Calculated properties

HSE06 run on HgCd₆Se₇ (R3m, rhombohedral), neutral Vac_Se center (site 1 of 7), supercell size: 42 atoms finished: calculated widest gap near the Fermi level = 1.294 eV, calculated gap between filled and empty levels = 1.294 eV
SCAN+rVV10 run on In₃Sc₃YN₇ (Cm, monoclinic), neutral Y_Sc center (site 2 of 3), supercell size: 42 atoms finished: calculated widest gap near the Fermi level = 1.823 eV, calculated gap between filled and empty levels = 1.823 eV
r2SCAN+D3(BJ)-ATM+SOC run on CdI2-type silicon(IV) sulfide finished: calculated widest gap near the Fermi level = 1.731 eV, calculated gap between filled and empty levels = 1.731 eV
rev-vdW-DF2 run on TlAsTe₂ (R3m, rhombohedral), neutral Vac_Te center (site 2 of 2), supercell size: 28 atoms finished: calculated widest gap near the Fermi level = 0.482 eV, calculated gap between filled and empty levels = 0.000 eV [expt.: undoped TlAsTe2 (amorphous): optical gap 0.62 eV (300 K)]
LDA run on rhombohedral barium metatitanate (R3m, rhombohedral), Pb_Ti center, 1 of 7 replaced finished: calculated widest gap near the Fermi level = 2.291 eV, calculated gap between filled and empty levels = 2.291 eV [expt.: undoped BaTiO3 (tetragonal, P4mm): band gap 3.2 eV (approximate)]
r2SCAN+rVV10 run on SnZn₂Se₄ (I-4, tetragonal), vanadium atom occupying a Sn lattice site, 1 of 5 replaced (remark: doubtful) finished: calculated widest gap near the Fermi level = 0.493 eV
r2SCAN run on KTeOF3 (P21), neutral F vacancy (site 1 of 3), 24-atom cell finished: calculated widest gap near the Fermi level = 2.767 eV, calculated gap between filled and empty levels = 1.332 eV
r2SCAN run on Mg₂GeSi₂O₈ (C2/m, monoclinic) finished: calculated widest gap near the Fermi level = 4.102 eV, calculated gap between filled and empty levels = 4.102 eV
HSE06 run on K2NiF4-type barium orthostannate, substitutional rhenium impurity at the tin site, 1 in 5 (remark: doubtful) finished: calculated widest gap near the Fermi level = 2.496 eV
HSE06 run on MgRb₂CsBr₅ (Immm, orthorhombic), Ba_Rb center, 1 of 8 replaced finished: calculated widest gap near the Fermi level = 4.734 eV, calculated gap between filled and empty levels = 0.000 eV
HISS run on chalcopyrite copper aluminium disulphide, Li_Cu center, 1 of 10 replaced finished: calculated widest gap near the Fermi level = 3.722 eV, calculated gap between filled and empty levels = 3.722 eV [expt.: undoped CuAlS2 (chalcopyrite, I-42d): band gap 3.49 eV]
PBEsol run on Cs2Ni3S4 (Fmmm), neutral S vacancy, 36-atom cell finished: calculated widest gap near the Fermi level = 0.694 eV, calculated gap between filled and empty levels = 0.694 eV
HSEsol run on OsAgKCl₆ (P312, trigonal) (remark: doubtful) finished: calculated widest gap near the Fermi level = 1.641 eV
r2SCANh run on orthorhombic yttrium monoaluminate, Fe_Al center, 1 of 8 replaced finished: calculated widest gap near the Fermi level = 3.427 eV, calculated gap between filled and empty levels = 3.427 eV, net spin moment of the cell = 5 μB, largest spin moment on one atom = 4.109 μB
HSE06 run on Y₂CSe (P6₃/mmc, hexagonal), N_C center, 1 of 8 replaced finished: calculated widest gap near the Fermi level = 0.404 eV, calculated gap between filled and empty levels = 0.000 eV
HSE06 run on Sn₃PbBa₄O₁₂ (Im-3m, cubic), Ge_Sn center, 1 of 6 replaced (remark: doubtful) finished: calculated widest gap near the Fermi level = 1.301 eV
HSE06 run on Cd₃Mg₃S₂Se₄ (P3m1, trigonal), neutral Cd_Mg center (next to 3 S and 1 Se), supercell size: 36 atoms finished: calculated widest gap near the Fermi level = 2.047 eV, calculated gap between filled and empty levels = 2.047 eV
r2SCAN run on AlIn₂Sc₃N₆ (Pm, monoclinic), neutral Vac_N center (site 2 of 6), supercell size: 48 atoms finished: calculated widest gap near the Fermi level = 0.947 eV, calculated gap between filled and empty levels = 0.000 eV
HSE06 run on Pt₂Sn₂SSe₇ (P1, triclinic), neutral S_Sn center, supercell size: 36 atoms finished: calculated widest gap near the Fermi level = 1.107 eV, calculated gap between filled and empty levels = 1.107 eV
HSE06 run on Sc₂Ge₂Se₅ (Cm, monoclinic) finished: calculated widest gap near the Fermi level = 1.425 eV, calculated gap between filled and empty levels = 1.425 eV
LDA run on In₂BaS₂Se₂ (Cccm, orthorhombic) finished: calculated widest gap near the Fermi level = 1.863 eV, calculated gap between filled and empty levels = 1.863 eV
r2SCANh run on Al₅Ga₂InP₈ (Pm, monoclinic) finished: calculated widest gap near the Fermi level = 2.356 eV, calculated gap between filled and empty levels = 2.356 eV
HSE06 run on Zn₂HgCd₃Te₆ (P3m1, trigonal) finished: calculated widest gap near the Fermi level = 1.175 eV, calculated gap between filled and empty levels = 1.175 eV
GW (G0W0 from r2SCAN) run on H₂MoO₃Cl₂ (Pmn2₁, orthorhombic), W_Mo center, 1 of 4 replaced finished: calculated widest gap near the Fermi level = 4.167 eV, calculated gap between filled and empty levels = 4.167 eV
HISS run on beta-cristobalite SiO2 (I-42d), Ge substituting for O, 1 in 16 finished: calculated widest gap near the Fermi level = 2.613 eV, calculated gap between filled and empty levels = 2.428 eV [expt.: undoped SiO2 (amorphous, fused silica): band gap 9.0 eV (298 K)]
HSE06 run on AlGa₂PSb₂ (P1, triclinic), As_Sb center (site 4 of 4), 1 of 12 replaced finished: calculated widest gap near the Fermi level = 0.929 eV, calculated gap between filled and empty levels = 0.929 eV
DD-r2SCANH run on Ge₃Si₃N₈ (P-6, hexagonal), Bi_Si center, 1 of 6 replaced (remark: doubtful: a missing or small moment may come from starting with too little spin, or none) finished: calculated widest gap near the Fermi level = 1.617 eV, calculated gap between filled and empty levels = 0.000 eV, net spin moment of the cell = 0.000 μB, largest spin moment on one atom = 0.000 μB
HSE06 run on Ga₇InP₈ (Amm2, orthorhombic), neutral Vac_Ga center (site 4 of 4), supercell size: 32 atoms finished: calculated widest gap near the Fermi level = 1.547 eV, calculated gap between filled and empty levels = 0.000 eV
HSE06 run on Ge₃P₄ (P-43m, cubic), neutral Cuᵢ center, supercell size: 28 atoms finished: calculated widest gap near the Fermi level = 0.720 eV, calculated gap between filled and empty levels = 0.000 eV
HSE06 run on SnZnSi₂O₇ (C2/c, monoclinic), Ga_Zn center, 1 of 4 replaced finished: calculated widest gap near the Fermi level = 2.753 eV, calculated gap between filled and empty levels = 1.153 eV, net spin moment of the cell = 1 μB, largest spin moment on one atom = 0.228 μB
r2SCAN run on wurtz-stannite GaCd₂AgS₄ finished: calculated widest gap near the Fermi level = 1.587 eV, calculated gap between filled and empty levels = 1.587 eV [expt.: band gap 2.15 eV (300 K)]
B3LYP run on Pb₇S₂Se₃Te₂ (P-1, triclinic), O_Se center (site 1 of 2), 1 of 6 replaced finished: calculated widest gap near the Fermi level = 1.523 eV, calculated gap between filled and empty levels = 1.523 eV